DFT results

As measured, TeZn (F-43m) has a formation enthalpy of -119.2 kJ/mol (experimental value from handbooks). TeZn was studied in r²SCAN, where its formation energy equals -0.6 eV/atom.
In experiments on BeO (wurtzite, P63mc) at ambient pressure, the band gap is 10.6 eV. Within DD-r2SCANH, wurtzite BeO (at 2 GPa) is found to have a calculated smallest direct gap of 11.61 eV.
tetragonal AgNbTa (P4/nmm) was studied in r²SCAN, where its resistivity at 300 K equals 21 μΩ cm.
triclinic F2O3Te2 (P-1) was studied in PET-MAD-S 1.6+D3(BJ) (machine-learned potential) (remark: without LO-TO splitting), where its highest zone-center phonon equals 730 cm-1.
Within r²SCAN, orthorhombic ordered Nb0.5Ta1.5Si (Fmm2) (cell parameters taken from HfTa3Si2) (remark: doubtful) is found to have a Drude plasma energy (mean over directions) of 3.342 eV.
PdPt2Te3Se3 (R3) was studied in r2SCAN+rVV10, where its density of states within about 0.4 eV of the Fermi level equals 0.362 states/eV per atom and its highest zone-centre vibration of the computed cell equals 200.7 cm⁻¹.
tetragonal AgHfTi (P4/nmm) was studied in HSE, where its density of states within about 0.2 eV of the Fermi level equals 0.330 states/eV per atom, its shear modulus (Hill average) equals 61.37 GPa, its Young's modulus (Hill average) equals 156.7 GPa, its elastic constant C11 equals 213.3 GPa, its elastic constant C12 equals 48.33 GPa and its elastic constant C13 equals 94.49 GPa.
In experiments on unstrained GdScO3 (Pnma), the volume is 12.47 Å³/atom (diffraction). GdScO3 (Pnma) (+2% uniaxial strain along [100]) was studied in r²SCAN, where its volume equals 13 Å³/atom.